tetragonal Al<sub>5</sub>Ir<sub>2</sub>Rh<sub>3</sub> in P4/mmm, No. 123
functional: PBEsol
formation energy: -1.03 eV per atom

orthorhombic O<sub>2</sub>Sn in Ibam, No. 72, at 6 GPa
functional: r2SCAN+rVV10
volume: 12.6 Å³ per atom
experimental value: O2Sn (P42/mnm) at ambient pressure: volume 11.97 Å³/atom (diffraction)

tetragonal AuNiSn in I4/mmm, No. 139, +0.75% uniaxial strain along [100]
functional: PBEsol
density of states within about 0.2 eV of the Fermi level: 0.664 states/eV per atom
energy relative to the unstrained cell: 0.301 meV/atom
uniaxial stress, positive in tension: 0.759 GPa

tetragonal AuHfScZn in P4mm, No. 99
functional: HSE06
remark: doubtful: it includes the strain energy of another functional's geometry
formation energy: -0.44 eV per atom

cubic Pt<sub>5</sub>Y in F-43m, No. 216
functional: r²SCAN
formation energy: -0.67 eV per atom

trigonal PtS<sub>5</sub>SeSn<sub>2</sub> in P3m1, No. 156
functional: rVV10
volume: 22.5 Å³ per atom

cubic Cu<sub>4</sub>HfPt in F-43m, No. 216
functional: PBEsol
volume: 13.1 Å³ per atom

triclinic AgCuGa<sub>2</sub>Se<sub>2</sub>Te<sub>2</sub> in P1, No. 1
functional: PET-OMat-S (machine-learned potential)
formation energy: -0.36 eV per atom

trigonal O<sub>6</sub>Pd<sub>2</sub>Zr in P-31m, No. 162
functional: PBEsol
volume: 11.2 Å³ per atom

alpha-Ti in P6<sub>3</sub>/mmc, No. 194, +2.4% biaxial strain in the (10-10) plane
functional: HISS
volume: 17.6 Å³ per atom
experimental value: unstrained Ti (P63/mmc): volume 17.64 Å³/atom (diffraction)

cubic NiPdSnTi in F-43m, No. 216
functional: HSE06
lowest optical phonon at the zone centre (negative if imaginary): 98.33 cm⁻¹

rhombohedral Al<sub>2</sub>As<sub>3</sub>In<sub>3</sub>P<sub>2</sub> in R3m, No. 160
functional: r²SCAN
density: 4.532 g/cm³
mean distance to the nearest neighbour: 2.496 Å
lattice constant a: 4.136 Å
lattice constant c: 50.84 Å
mean distance from the P site to its 4 nearest neighbours: 2.501 Å

K2NaTa3O9 in P-3m1
functional: r2SCAN+D3(BJ)-ATM
formation energy: -2.94 eV per atom

tetragonal I<sub>2</sub>Li<sub>4</sub>O in I4/mmm, No. 139
functional: PBEsol
formation energy: -1.59 eV per atom

orthorhombic AlO<sub>4</sub>V in Cmcm, No. 63
functional: r²SCAN
volume: 10.8 Å³ per atom

tetragonal Ta<sub>2</sub>TiW<sub>3</sub> in P4/mmm, No. 123
functional: optB88-vdW
remark: doubtful: it includes the strain energy of another functional's geometry
formation energy: -0.04 eV per atom